NbSiP (space group P4/nmm, tetragonal) | PET-OMat-S (machine-learned potential) | lowest optical-branch frequency at the BZ center (negative for an imaginary mode): 142.7 cm⁻¹
FeRu (space group P4/nmm) | AM05 | formation energy per atom: 0.1 eV atom⁻¹
ordered PbZr₀.₅Ti₀.₅O₃ (space group I4mm, tetragonal), uniaxial strain ε = +1.6% along [001] | DFT-PBE | strain energy per atom: 0.116 meV per atom | axial stress under uniaxial loading (tensile positive): 0.161 GPa
V3Mn3Ga2N2 (space group P-4m2), -1.5% biaxial strain in the (110) plane, other dimensions held | DFT-PBE | mean nearest-neighbour distance: 2.059 Å | minimum first-shell coordination distance d_min of Ga: 2.644 Å | longest Ga–neighbour distance in the first coordination sphere: 2.770 Å
Sn2GeAl5 (space group P3m1) | DFT-r2SCAN | N(E) within ~0.2 eV of EF: 0.376 states/eV per atom
Al₈CuAg₃ (space group C222, orthorhombic), under biaxial strain of -1.6% in the (001) plane | DFT-r2SCAN (remark: doubtful) | N(E) within ~0.4 eV of EF: 0.281 states/eV per atom | strain energy per atom: 4.884 meV per atom
hexagonal gallium phosphide | DFT (LDA) | elastic stiffness constant C13: 43.23 GPa | elastic stiffness constant C33: 196.5 GPa | elastic stiffness constant C44: 42.29 GPa | Poisson's ratio from the Hill-averaged bulk and shear moduli: 0.262 | theoretical Vickers hardness (Hv, empirical model): 7.887 GPa | longitudinal sound speed in the polycrystalline material: 6.230 km s⁻¹; vs experimental value: GaP (F-43m): Poisson's ratio = 0.244 (isotropic average of measured elastic constants), longitudinal speed of sound = 6.33 km/s; GaP (zinc-blende, F-43m): Knoop hardness = 950 kgf/mm², or 9.32 GPa
Ni₃Mn₃SbP₂ (space group P6̄, hexagonal), under biaxial strain of +2.4% in the (0001) plane | MACE-MPA-0 (machine-learned potential) | cell volume per atom: 13 Å3/atom
HfPtS4 (space group P2/m) | vdW-DF-cx | cell volume per atom: 20 Å3/atom
ordered GaSe₀.₅S₀.₅ (space group P6̄m2, hexagonal) | MACE-MPA-0+D3(BJ) (machine-learned potential) | cell volume per atom: 24 Å3/atom
In2AlAs3 (space group P3m1) | DFT-PBEsol | elastic stiffness constant C33: 113.8 GPa | elastic stiffness constant C44: 26.29 GPa | Poisson's ratio from the Hill-averaged bulk and shear moduli: 0.286 | theoretical Vickers hardness (Hv, empirical model): 4.515 GPa | longitudinal sound speed in the polycrystalline material: 4.448 km s⁻¹ | S-wave velocity of the polycrystalline material: 2.433 km s⁻¹
Zr3GeO8 (space group P4/mmm) | SevenNet-l3i5 (machine-learned potential) | lowest optical-branch frequency at the BZ center (negative for an imaginary mode): -255.7 cm⁻¹
Sn₂CdAs₂ (space group R3̄m, rhombohedral) | PBE+D3 (remark: doubtful: it includes the strain energy of another functional's geometry) | formation energy per atom: -0.1 eV atom⁻¹
InS, sheet, -0.8% uniaxial strain in its plane, at right angles to a shortest lattice vector | DFT-HSE06 | calculated band gap: 2.6 eV
BaAlSiH (space group P3m1), -1.6% biaxial strain in the (0001) plane | DFT-PBEsol | calculated lowest direct bandgap: 1.265 eV
ordered Sc₀.₅Ga₀.₅N (space group R3̄m, rhombohedral), under biaxial strain of +0.5% in the (0001) plane | DFT-PBE | lattice strain Δd/d0 of the (0001) planes: -0.221 %
ordered In₀.₅Sc₀.₅N (space group P4/mmm, tetragonal) | DFT (LDA) | isotropic shear modulus μ (Hill approximation): 126.7 GPa | VRH Young's modulus: 315.9 GPa | elastic stiffness constant C11: 403.4 GPa | elastic stiffness constant C12: 93.40 GPa | elastic stiffness constant C13: 135.7 GPa
ordered In₀.₅Ga₀.₅Se₀.₂₅Te₀.₇₅ (space group Pmm2, orthorhombic) | DFT-PBEsol | N(E) within ~0.2 eV of EF: 0.403 states/eV per atom
Zn₅CdO₆ (space group P3m1, trigonal) | r²SCAN+rVV10 | calculated lowest direct bandgap: 0.516 eV
Sn₂CSe₆ (space group C222, orthorhombic), at a pressure of 1.5 GPa | DFT-PBEsol | unit cell dimension a: 6.108 Å | unit-cell parameter b: 12.80 Å | c lattice constant: 7.163 Å | density: 4.289 g/cm^3 | mean nearest-neighbour distance: 2.231 Å | minimum first-shell coordination distance d_min of Se: 1.976 Å
AlInO₃ (space group R3̄c, rhombohedral) | DFT-r2SCAN | unit cell dimension a: 5.172 Å | c lattice constant: 12.84 Å | density: 6.357 g/cm^3 | mean nearest-neighbour distance: 1.940 Å
magnesium orthosilicate (Mg₂SiO₄) (space group P3̄m1, trigonal) | HSE06@PBE | calculated lowest direct bandgap: 6.602 eV; vs experimental value: Mg2SiO4 (Pnma): optical gap = 8.4 eV (optical absorption and reflectivity)
SnAu₂Ag (space group Pmm2, orthorhombic), uniaxial strain ε = +1.2% along [010] | r²SCAN+rVV10 | N(E) within ~0.2 eV of EF: 0.278 states/eV per atom
CdI2, sheet, +3% biaxial strain in its plane | DFT-r2SCAN | electron affinity: 3.9 eV